DFT-PBEsol gives MoPt (space group Pmma) (-1% uniaxial strain along [001]) a lowest Γ-point phonon frequency excluding acoustic modes (imaginary reported as negative) of 99.17 1/cm.
DFT-PBEsol gives TaVCo6 (space group Cmmm) a lowest Γ-point phonon frequency excluding acoustic modes (imaginary reported as negative) of 106.0 1/cm.
DFT-r2SCAN predicts that LuCu4In (space group F-43m) (+2.4% biaxial strain in the (001) plane) has a lowest Γ-point phonon frequency excluding acoustic modes (imaginary reported as negative) of 105.4 1/cm.
PET-MAD-S 1.6 (machine-learned potential) gives InGa5P3Sb3 (space group P3m1) a lowest Γ-point phonon frequency excluding acoustic modes (imaginary reported as negative) of 27.97 1/cm.
GFN1-xTB (tight binding) predicts that PbTe (space group P63/mmc) (biaxial ε_∥ = +1.2%, (11-20) plane) has a lowest Γ-point phonon frequency excluding acoustic modes (imaginary reported as negative) of 46.15 1/cm.
LC-ωPBE+SOC predicts that Cs4Zn2SnSi (space group Amm2) has a lowest Γ-point phonon frequency excluding acoustic modes (imaginary reported as negative) of 33.47 1/cm.
DFT-PBEsol predicts that CrAs2 (space group C2/m) (+1.5% uniaxial strain along [001]) has a lowest Γ-point phonon frequency excluding acoustic modes (imaginary reported as negative) of 133.5 1/cm.
PET-OMat-S+D3(BJ) (machine-learned potential) gives VNO2F6 (space group Cmmm) a lowest Γ-point phonon frequency excluding acoustic modes (imaginary reported as negative) of 56.13 1/cm.
DFT (LDA) predicts that Mg2Si (space group Fm-3m) (at 3 GPa) has a lowest Γ-point phonon frequency excluding acoustic modes (imaginary reported as negative) of 280.8 1/cm.
HSE12s gives fct FePt (uniaxial [100] strain of +3%) a lowest Γ-point phonon frequency excluding acoustic modes (imaginary reported as negative) of 162.5 1/cm.
DFT-r2SCAN predicts that NiIr7 (space group Fm-3m) has a lowest Γ-point phonon frequency excluding acoustic modes (imaginary reported as negative) of 98.44 1/cm.
DFT-r2SCAN predicts that wurtzite CdTe (space group P63mc) has a lowest Γ-point phonon frequency excluding acoustic modes (imaginary reported as negative) of 28.31 1/cm.
DFT-r2SCAN predicts that Ge4SnSSe4 (space group R3m) (uniaxial [1-100] strain of +1.5%) has a lowest Γ-point phonon frequency excluding acoustic modes (imaginary reported as negative) of 34.69 1/cm.
HSE06+D3(BJ) predicts that Lu2S3 (space group Pnma) has a lowest Γ-point phonon frequency excluding acoustic modes (imaginary reported as negative) of 51.32 1/cm.
DFT-PBEsol gives BeTe (space group P42/mnm) a lowest Γ-point phonon frequency excluding acoustic modes (imaginary reported as negative) of 21.41 1/cm, an ε_∞ (isotropic average) of 7.141, a mean long-wavelength refractive index of 2.672 and a birefringence n_∥ − n_⊥ relative to the optic axis of -0.052. When BeTe (F-43m) is measured, the electronic permittivity is 6.9 and the refractive index is 2.65 (at 589 nm).
DFT-PBEsol predicts that In2TiF6 (space group C2/m) (+3% shear strain between [001] and [010]) has a lowest Γ-point phonon frequency excluding acoustic modes (imaginary reported as negative) of 31.14 1/cm, an ε_∞ (isotropic average) of 4.008 and a mean long-wavelength refractive index of 2.002.
MACE-MPA-0 (machine-learned potential) gives Zr2CuAs4 (space group P-4m2) (biaxial ε_∥ = -1.5%, (001) plane) a lowest Γ-point phonon frequency excluding acoustic modes (imaginary reported as negative) of 81.55 1/cm.
CHGNet 0.3.0 (machine-learned potential) gives MgTaRu2 (space group Fm-3m) a lowest Γ-point phonon frequency excluding acoustic modes (imaginary reported as negative) of 64.11 1/cm.
DFT-r2SCAN gives Al4Pb (space group I4/m) a lowest Γ-point phonon frequency excluding acoustic modes (imaginary reported as negative) of 97.42 1/cm.
DFT-r2SCAN gives BaSr2CaS4 (space group P2/m) a lowest Γ-point phonon frequency excluding acoustic modes (imaginary reported as negative) of 80.86 1/cm, an average lattice thermal conductivity at 300 K of 4.566 W/(m K) and an average κ_L at 300 K (isotopically pure) of 4.595 W/(m K).
SevenNet-l3i5 (machine-learned potential) gives hexagonal-diamond Ge (space group P63/mmc) (+2.4% biaxial strain in the (11-20) plane, other dimensions held) a lowest Γ-point phonon frequency excluding acoustic modes (imaginary reported as negative) of 66.70 1/cm.
PET-OMAD-S+D3(BJ) (machine-learned potential) gives C3S2 (space group Cmce) (pressurized to 0.5 GPa) (remark: doubtful: it relaxed to a cell whose proportions differ from the given one's by over 8%) a lowest Γ-point phonon frequency excluding acoustic modes (imaginary reported as negative) of 46.93 1/cm.
DFT-HSE06 gives ScIr2Ga (space group Fm-3m) (-1% biaxial strain in the (110) plane) a lowest Γ-point phonon frequency excluding acoustic modes (imaginary reported as negative) of 163.6 1/cm.
DFT-PBEsol gives CsBaCO3F (space group P-6m2) a lowest Γ-point phonon frequency excluding acoustic modes (imaginary reported as negative) of 65.61 1/cm, an ε_∞ (isotropic average) of 2.596, a mean long-wavelength refractive index of 1.611 and a birefringence n_∥ − n_⊥ relative to the optic axis of -0.110.
MACE-MPA-0 (machine-learned potential) gives Sc2InAlN4 (space group Pm) a lowest Γ-point phonon frequency excluding acoustic modes (imaginary reported as negative) of 107.8 1/cm.
DFT-r2SCAN gives GeSi2 (space group I-4m2) (biaxial ε_∥ = -3%, (001) plane) a lowest Γ-point phonon frequency excluding acoustic modes (imaginary reported as negative) of 102.1 1/cm, an average lattice thermal conductivity at 300 K of 83.05 W/(m K), a κ_ph(300 K) perpendicular to the c axis of 86.80 W/(m K) and an average κ_L at 300 K (isotopically pure) of 94.92 W/(m K).
DFT-HSE06 gives VGaF6 (space group R-3) (+2.25% biaxial strain in the (0001) plane) a lowest Γ-point phonon frequency excluding acoustic modes (imaginary reported as negative) of 77.13 1/cm.
SG4 gives Na2Li2CaP2 (space group R-3m) (cell parameters taken from Na2Li2SrP2) a lowest Γ-point phonon frequency excluding acoustic modes (imaginary reported as negative) of 114.7 1/cm.
DFT-PBEsol gives Sr2Ru4Ge2AsP (space group Amm2) (biaxial ε_∥ = -1%, (100) plane) a lowest Γ-point phonon frequency excluding acoustic modes (imaginary reported as negative) of 112.1 1/cm.
MACE-MPA-0+D3(BJ) (machine-learned potential) predicts that Na2AcLuTe4 (space group P2/m) has a lowest Γ-point phonon frequency excluding acoustic modes (imaginary reported as negative) of 39.20 1/cm.
optPBE-vdW gives Sr2HFCl2 (space group P-4m2) a lowest Γ-point phonon frequency excluding acoustic modes (imaginary reported as negative) of 100.3 1/cm.
DFT-PBEsol gives GaAl2As3 (space group P63mc) a lowest Γ-point phonon frequency excluding acoustic modes (imaginary reported as negative) of 37.80 1/cm, an average lattice thermal conductivity at 300 K of 33.81 W/(m K), a κ_ph(300 K) perpendicular to the c axis of 37.62 W/(m K), a c-axis lattice thermal conductivity at 300 K of 26.19 W/(m K) and an average κ_L at 300 K (isotopically pure) of 34.13 W/(m K).